GeSiO4 (space group I41md)
functional: rigid-ion Morse (force field)
cell volume per atom: 8.9 Å³/atom

RbVCl6(010) surface (space group C2/m), film thickness 6.9 Å
functional: PBEsol
electron affinity χ: 6.20 eV

IrCuB(010) surface (space group Fdd2), film thickness 9.9 Å
functional: PBEsol
workfunction: 5.31 eV

GeSi3C3Sn (space group Pm), Sb replacing Sn, sublattice concentration 1/4
functional: vdW-DF-C09
remark: doubtful: it includes the strain energy of another functional's geometry
substitution energy: 1.35 eV

Mn3Rh2Pt(10-10) surface (space group P-3m1), film thickness 3.7 Å
functional: HSE06
N(E) within ~0.2 eV of E_F: 0.369 states/eV per atom
spin polarisation near the Fermi level: -44.65 %
maximum atom-resolved spin moment: 4.420 μB

Pd6CuIn5 (space group C2/m), neutral Cu-on-In antisite (site 3 of 3), supercell of 24 atoms
functional: BEEF-vdW
N(E) within ~0.4 eV of E_F: 0.379 states/eV per atom

Nb4VMn5 (space group P4/mmm)
functional: PBEsol
bulk elastic modulus: 242 GPa

AuBi2As (space group R3m), Sn replacing Bi (site 1 of 2), 25% Sn doping
functional: PBEsol
N(E) within ~0.4 eV of E_F: 0.449 states/eV per atom

La3Zn2Ga(100) surface (space group Cmmm), film thickness 7.8 Å
functional: PBEsol
surface energy per unit area: 0.90 J/m2

YSc4In3N8 (space group C2/m), O replacing N (next to 2 In, 2 Sc and 2 Y), sublattice concentration 1/16
functional: HSE06
calculated largest gap near E_F: 1.955 eV
calculated occupied-unoccupied gap: 0.000 eV

SrHfO3 (strontium hafnium oxide) (space group R-3c), vanadium replacing Hf, sublattice concentration 1/6
functional: r2SCAN
unit-cell parameter a: 5.751 Å
cell parameter along the c axis: 13.96 Å
average of the 6 shortest interatomic distances from the doping site: 1.957 Å
volume change per atom: -2.724 %

Co2Pt6Ni (space group Fmmm), neutral Co-on-Pt antisite (next to 2 Co, 2 Ni and 8 Pt), 27-atom cell
functional: r2SCAN
mean radial displacement of the defect's first coordination shell (positive outward): -0.044 Å
largest displacement of a host atom: 0.095 Å

Zr4CuAs (space group P4/mcc), Au substituting for Cu, 1 in 4
functional: HSE06
N(E) within ~0.4 eV of E_F: 0.661 states/eV per atom

Ta2AlC (space group Cmcm)
functional: PBEsol
N(E) within ~0.4 eV of E_F: 0.335 states/eV per atom

Au5Ag4In3 (space group Cm), neutral In vacancy defect (next to 3 Ag, 5 Au and 4 In), relative to the pure elements, supercell of 36 atoms
functional: r2SCAN+SOC
remark: doubtful: it includes the strain energy of another functional's geometry
energy of formation: 0.67 eV

VPt5Ni6 (space group Immm)
functional: PBEsol
lowest ω_opt(Γ) (< 0 if imaginary): 92.32 cm^-1

SrPt4Ge12 (space group Im-3), Si substituting for Ge, 4.17% Si
functional: r2SCAN+SOC
N(E) within ~0.4 eV of E_F: 0.465 states/eV per atom

Nb2PtRh5 (space group P4/mmm), far pair
functional: AM05
remark: doubtful: it includes the strain energy of another functional's geometry
pair association energy (negative favors association): 0.081 eV

La4PtZn3 (space group P4/mmm), neutral La-on-Zn antisite (14-fold site), relative to the pure elements, supercell of 32 atoms
functional: SG4
remark: doubtful: it includes the strain energy of another functional's geometry
energy of formation: 0.87 eV

HfZrTi2Si8 (space group Pm), neutral Si vacancy defect (site 8 of 8), relative to the pure elements, supercell of 24 atoms
functional: SevenNet-0 (machine-learned potential)
energy of formation: 1.35 eV

Hf2Ru(110) surface (space group P4/mmm), film thickness 4.5 Å
functional: HISS
calculated bandgap: 0.00 eV

TaNbW6 (space group Cmmm), neutral C at an interstitial site, relative to the pure elements, supercell of 32 atoms
functional: vdW-DF3-opt2
remark: doubtful: it includes the strain energy of another functional's geometry
energy of formation: 1.15 eV

Ba2Lu2O5 (space group Ima2), neutral O vacancy (site 3 of 3), 36-atom cell
functional: DSH
calculated largest gap near E_F: 3.139 eV
calculated occupied-unoccupied gap: 2.216 eV

CaMg2PAs (space group P3m1), neutral interstitial Ca, supercell of 30 atoms
functional: DD-RSH-CAM
calculated occupied-unoccupied gap: 0.000 eV

Ag2HgSnS3Te (space group Cm)
functional: PBEsol
bulk elastic modulus: 51 GPa

Nb6Mo5Ru (space group Immm)
functional: r2SCAN
unit-cell parameter a: 4.540 Å
b lattice parameter: 6.414 Å
cell parameter along the c axis: 13.62 Å
calculated density: 9.533 g/cm^3
⟨d_NN⟩: 2.772 Å
shortest interatomic contact: 2.765 Å

V2O5 (divanadium pentoxide) (space group C2/m), N replacing O (3-fold site), sublattice concentration 1/20
functional: HSE06
calculated largest gap near E_F: 2.671 eV
calculated occupied-unoccupied gap: 2.671 eV
total spin moment per cell: 1 μB
maximum atom-resolved spin moment: 0.600 μB
experiment: undoped V2O5 (orthorhombic layered (Pmmn)): optical gap 2.3 eV (single crystal, 300 K, transmission EELS)

CaCu7O12 (space group Im-3), neutral C at an interstitial site, relative to the pure elements, supercell of 40 atoms
functional: LDA
remark: doubtful: it includes the strain energy of another functional's geometry
energy of formation: -1.22 eV

La4SbSeS2 (space group Pmmm)
functional: r2SCAN
N(E) within ~0.4 eV of E_F: 0.532 states/eV per atom
formation energy referenced to the Pmmm phases of La4SbSe3 and La4SbS3: 19.88 meV/atom

Al2PN (space group Cm), O replacing P (site 1 of 2), sublattice concentration 1/9
functional: r2SCAN
calculated largest gap near E_F: 1.182 eV
calculated occupied-unoccupied gap: 0.000 eV

LiCuAl2Se4 (space group I-4), Pb replacing Li, sublattice concentration 1/8
functional: r2SCAN
calculated largest gap near E_F: 2.033 eV
calculated occupied-unoccupied gap: 0.000 eV

HfZrN (space group P3m1), C replacing N, sublattice concentration 1/9
functional: HSE06
remark: doubtful: it includes the strain energy of another functional's geometry
substitution energy: 1.71 eV